Simulation summary

## Cd2Hg3Se2Te3 [Cm]
Stillinger-Weber (force field) results
remark: without LO-TO splitting
top optical phonon: 234 cm-1

## GeBiSbTe4 [R3m]
LDA results
volume: 30.4 Å³/atom

## TiCoNi2Al2 [Amm2]
r2SCAN results
energy of formation: -0.44 eV/atom

## pyrite-type SiAs2
PBE results
lattice constant a: 6.110 Å
observed: a = 6.023 Å (diffraction)

## Zr8CN7 [P-1], neutral C interstitial, 32-atom cell
PBE results
largest shift of a host atom: 0.629 Å

## ordered AlP0.5Sb0.5 [R3m], (11-20) face, 12.4 Å thick film
LAK results
electron affinity: 4.02 eV

## zinc-blende AlAs [F-43m], Ge substituting for As, 1 in 27
LDA results
remark: doubtful
net spin moment of the cell: 0.238 μB
largest spin moment on one atom: 0.069 μB

## hexagonal GeO2
PBEsol results
lattice constant a: 4.988 Å
lattice constant c: 5.691 Å
density: 4.251 g/cm³
mean distance to the nearest neighbour: 1.752 Å
mean distance from Ge to its 4 nearest neighbours: 1.755 Å
observed: a = 4.987, c = 5.652 Å (α-quartz type, 299 K), density 4.228 g/cm³ (hexagonal, α-quartz type)

## hcp Cu
PBE results
volume: 12.1 Å³/atom
observed: Cu (Fm-3m): volume 11.81 Å³/atom (diffraction)

## Ta2CAl [R-3m], (11-20) face, 9.2 Å thick film
PBE results
density of states within about 0.2 eV of the Fermi level: 0.549 states/eV per atom

## SnS2, sheet
r²SCAN+D3(BJ)-ATM results
ionization energy: 7.11 eV

## CaZrSi2 [Amm2]
PBE results
volume: 20.1 Å³/atom

## TaMoS4 [P-6m2], Cl_S defect (next to 3 Ta), 25% Cl doping, -1% biaxial strain in the (0001) plane
LDA results
remark: doubtful: the average over energy may be far from the value at the Fermi level itself, and can even change the other way
density of states within about 0.4 eV of the Fermi level: 0.059 states/eV per atom

## MoS2, Sb_Mo defect in a sheet, site fraction 1/12
PBE results
substitution energy: 5.30 eV

## Sr2TiFeO6 [Fm-3m], Ba_Sr defect, site fraction 1/8
HSE06 results
net spin moment of the cell: 16 μB
largest spin moment on one atom: 3.555 μB

## ZrSnSe4 [C2/m]
vdW-DF-cx results
density of states within about 0.2 eV of the Fermi level: 0.256 states/eV per atom

## beta-Ge3N4 [P63/m], Sb substituting for Ge, 1 in 12
PBEsol results
lattice constant a: 8.099 Å
lattice constant c: 3.142 Å
mean distance from the doped site to its 4 nearest neighbours: 2.036 Å
change in volume per atom: 2.585 %

## WSnTe3Se [C2/m]
optB88-vdW results
volume: 32.7 Å³/atom

## HfZrSi2O8 [P-4m2], N_O defect (site 1 of 4), 6.25% N doping
PBEsol results
net spin moment of the cell: 0.999 μB
largest spin moment on one atom: 0.535 μB

## AgCuS [Cmcm], (100) face, 5.9 Å thick film
vdW-DF-C09 results
remark: doubtful: it includes the strain energy of another functional's geometry
surface energy: 0.65 J/m2

## HfSnSi2O8 [I-4m2], Ga_Si defect (site 1 of 2), site fraction 1/6
PW91 results
remark: doubtful: it includes the strain energy of another functional's geometry
substitution energy: 5.59 eV

## 2H-MoSSe [P63mc], Bi_Mo defect, site fraction 1/8
r²SCAN+D3(BJ) results
lattice constant a: 3.341 Å
lattice constant c: 12.48 Å
mean distance from the doped site to its 6 nearest neighbours: 2.678 Å
change in volume per atom: 5.271 %

## RbKAs2F12 [P-1], Ge substituting for As, 1 in 4
PBEsol results
lattice constant a: 5.009 Å
lattice constant b: 5.010 Å
lattice constant c: 10.05 Å
mean distance from the doped site to its 6 nearest neighbours: 1.808 Å
change in volume per atom: 0.665 %

## NaZnAs [P4/nmm], Zn_i⁰ defect, relative to the pure elements, supercell of 24 atoms
r2SCAN results
defect formation energy: 2.60 eV